First-principles data

[DFT (PBE)] In4GaAl3N8 (No. 8), +0.5% (001) biaxial strain: theoretical band gap = 0.7 eV
[hybrid DFT (HSE06)] ScCuCr2S4 (No. 123): magnetic moment = 0.0 μB per atom
[DFT (LDA)] CdPtH6 (No. 148) (remark: doubtful): hole mass (harmonic mean over directions) = 0.353 m_e
[DFT (PBEsol)] SnGe5N8 (No. 166), (11-20) biaxial strain, ε∥ = -2.4%, ε⊥ = 0 (remark: doubtful): hole mass (harmonic mean over directions) = 1.084 m_e
[DFT (PBEsol)] AuAgSb3 (No. 5): theoretical band gap = 0.0 eV
[DFT (LDA)] MgHgCl2Br2 (No. 8) (remark: doubtful): hole mass (harmonic mean over directions) = 0.999 m_e
[LAK] Cr3Si-type Ti3Hg: volume = 18 Å³ per atom; vs lab value: volume = 17.44 Å³/atom (diffraction)
[PBE+U] Mn3CuP4O16 (No. 6): magnetic moment = 0.5 μB per atom
[MACE-MPA-0 (machine-learned potential)] Ag2CuO3 (No. 15): bulk modulus = 90 GPa
[DFT (LDA)] MnFePtNi (Pmmm): density of states within about 0.2 eV of the Fermi level = 1.302 states/eV per atom, spin polarisation near the Fermi level = -11.43 %, largest spin moment on one atom = 2.944 μB
[MEAM (force field)] CSi7 (No. 38), +2.4% (100) biaxial strain: energy relative to the unstrained cell = 14.03 meV/atom, mean in-plane stress, positive in tension = 5.160 GPa
[DFT (r2SCAN)] Na3Bi2 (No. 15) (remark: doubtful: it includes the strain energy of another functional's geometry): formation energy = -0.4 eV per atom